crystal, symmetry, system, functional, result, lab value
tetragonal PbRe2O6, P4/mmm, -, r²SCAN, ρ 9.67 g/cc; energy relative to competing phases 67 meV per atom; E_coh 5.46 eV per atom; DOS at the Fermi level 0.30 per eV per atom, -
full-Heusler Fe2TiSi, -, -, GGA-PBE, magnetic moment per atom 0.00 Bohr magnetons per atom, -
hexagonal GaP3O9 (gallium metaphosphate), P-6c2, -, r²SCAN, volume 13.4 Å³ per atom, -
NaNi2AlO6, C2/c, -, r²SCAN+rVV10, magnetic moment per atom 0.00 Bohr magnetons per atom, -
monoclinic KFeN2, C2/c, -, r²SCAN, volume 16.7 Å³ per atom, -
tetragonal RbNiFeF7, P4mm, -, r²SCAN, ΔHf -2.45 eV per atom, -
HfO2, Pca21, -, r²SCAN, volume 11.1 Å³ per atom, HfO2 (P21/c): volume = 11.53 Å³/atom (diffraction)
tetragonal Cs3Zn2F7, I4/mmm, -, r²SCAN+rVV10, theoretical bandgap 5.10 eV, -
Ac2Mg3P4, P-6m2, -, r²SCANh, theoretical bandgap 1.46 eV, -
monoclinic NaFeCoAs2, P21/m, -, GGA-PBE, volume 18.7 Å³ per atom, -
orthorhombic Na2ZnGe, Cmcm, -, GGA-PBE, volume 23.7 Å³ per atom, "volume = 23.45 Å³/atom (167 K, diffraction)"
orthorhombic CuCdO2, Pmma, -, r²SCAN, ρ 7.39 g/cc; energy relative to competing phases 57 meV per atom; E_coh 3.61 eV per atom, -
Ni3Te4, Fd-3m, -, GGA-PBE, ρ 7.37 g/cc; energy relative to competing phases -7 meV per atom; E_coh 3.62 eV per atom; DOS at the Fermi level 0.69 per eV per atom, -
tetragonal Fe8C, I4/mmm, transition: Curie, "PBE force theorem, Monte Carlo", Curie temperature TC from force-theorem exchange parameters 1360 K, -
monoclinic VO2F (vanadium dioxide fluoride), Cc, -, HSE, theoretical bandgap 3.31 eV, -
ClO2F, P1, -, r²SCAN+rVV10, ρ 2.23 g/cc; energy relative to competing phases 12 meV per atom; E_coh 2.27 eV per atom, -
triclinic CsTaB2O6, P-1, -, r²SCAN, theoretical lowest direct bandgap 4.01 eV, -
orthorhombic Y2Pt2In, Cmmm, spin polarization neglected, r²SCAN, volume 22.8 Å³ per atom, -
Rb2TlFeF6, Fm-3m, -, HSE, band gap narrowing due to parallel spin alignment (HSE06) 0.29 eV; HSE06 band gap in the ferromagnetic state 3.34 eV, -
CuBTe2, I-42d, -, r²SCANh, magnetic moment per atom 0.00 Bohr magnetons per atom, -
Fe2IrO6, P42/mnm, -, r²SCAN, volume 10.1 Å³ per atom, -
orthorhombic MgNi2(BO3)2, Pnn2, -, r²SCAN+U, ΔHf -2.26 eV per atom, -
tetragonal Pt2SBr2, I-4m2, -, HSE06+D3, ρ 9.15 g/cc; energy relative to competing phases 570 meV per atom, -
MgCr2S4, Fd-3m, transition: Curie, "r²SCAN+rVV10 fit to orders, mean field", TC^MFA (total-energy mapping) 187 K, -